Computed values

* EuSc22HfTe12S24 [Pmm2]: r2SCANh calculated band gap 0.77 eV
* Rb2B10O14(OH)4·H2O [P-1, triclinic]: r2SCAN meta-GGA shear modulus 16 GPa, Young's modulus 42 GPa
* ErIr2Al3(21-31) [P6/mmm, hexagonal]: r2SCAN meta-GGA surface energy 1.70 J/m2
* orthorhombic scandium(III) molybdate: r2SCAN+U bulk modulus 33 GPa
* HfPd2Hg(001) [P4/nmm, tetragonal]: r2SCAN+rVV10 surface energy 0.89 J/m2
* Zn2Fe3(SeO4)6 [P-1, triclinic]: r2SCAN+U shear modulus 14 GPa, Young's modulus 36 GPa
* Cu5ZnRuV6O23 [P21]: r2SCAN+U+rVV10 bulk modulus 79 GPa
* L21 Co2MnGe: r2SCAN meta-GGA density 8.88 g/cm³, energy above competing phases -44 meV/atom, cohesive energy 4.40 eV/atom, states at Fermi level 0.31 per eV per atom
* Sr2PtGa3 [P-6m2, hexagonal]: r2SCAN meta-GGA calculated band gap 0.00 eV
* PtV2O6 [C2/c]: r2SCAN meta-GGA density 5.26 g/cm³, energy above competing phases 15 meV/atom, cohesive energy 5.59 eV/atom
* Ta4PtZn2(001) [I4/mmm, tetragonal]: r2SCAN meta-GGA surface energy 2.15 J/m2
* ordered CsMg0.5Zn0.5As [P-4m2, tetragonal]: G₀W₀@r2SCAN calculated band gap by G0W0 1.53 eV
* BaLa2Te4 [I-42d, tetragonal], Te vacancy (VTe): the study of a defect (r2SCAN+rVV10, against HSE06's band edges) defect's formation energy in mid-gap, under the growth that favours it 0.36 eV
* LiCuZnTe2 [P-4m2, tetragonal], nonmagnetic calculation: HSE06 hybrid DFT calculated band gap 0.35 eV
* HgAl7Cr7TaSb8O48 [C2, monoclinic]: r2SCAN+U density 6.00 g/cm³, energy above competing phases 54 meV/atom
* Hg3Al6Ge2SiAs12 [I222]: r2SCAN+rVV10 density 5.40 g/cm³, energy above competing phases 32 meV/atom, cohesive energy 3.40 eV/atom
* Nb2Ni8TlBi2 [I4/mmm, tetragonal]: r2SCAN meta-GGA energy of formation -0.15 eV/atom
* Cs2Th5Sb6 [R-3m]: r2SCAN+rVV10 mean surface energy of the equilibrium shape 0.28 J/m², share of the equilibrium shape on its main form of face 71 %, flatness of the equilibrium shape 5, elongation of the equilibrium shape 1, formation energy of a 5 nm particle -0.810 eV per atom
* PbAu7TcSb7F48 [P-1, triclinic]: r2SCAN+rVV10 shear modulus 10 GPa, Young's modulus 26 GPa
* Rb2ScInSe4 [R-3m, rhombohedral]: r2SCAN meta-GGA volume 28.2 Å³/atom
* Cs3InI4 [Im-3m]: r2SCAN+rVV10 energy of formation -1.44 eV/atom
* Ni2GeAs [P-6m2, hexagonal]: DFT-LDA volume 13.3 Å³/atom
* LaCo4AlO3N [P4mm, tetragonal]: r2SCAN meta-GGA energy of formation -1.46 eV/atom
* Cs3BiSe3 [P213, cubic]: the study of doping limits (r2SCAN+rVV10, against HSE06's band edges) n-type doping limit below the conduction-band bottom 0.28 eV
* KV3O8 (potassium trivanadate) [P21/m, monoclinic]: r2SCAN meta-GGA bulk modulus 29 GPa
* RuTeSe [Pbca, orthorhombic]: r2SCAN meta-GGA volume 20.4 Å³/atom
* MgTiPt2 [Fm-3m]: GGA-PBEsol bulk modulus 173 GPa
* LiTlMg2Zn4S8 [P-4]: HSE06 hybrid DFT calculated band gap 2.63 eV
* Zn3(BO3)2 (trizinc diborate) [Pnnm, orthorhombic]: a hybrid's calculation of manganese's light (HSE06 ΔSCF on r2SCAN+U's structure, scaled to measurement) energy of Mn²⁺'s emission 1.81 eV
* Co9PtAl5Te2 [I4mm]: r2SCAN meta-GGA calculated band gap 0.00 eV
* Fe2Pd5Pt2(001) [C2/m, monoclinic]: r2SCAN meta-GGA work function 5.00 eV
* PbCd15Ga16O16N16 [P1, triclinic]: HSE06 hybrid DFT net moment 0.00 μB/atom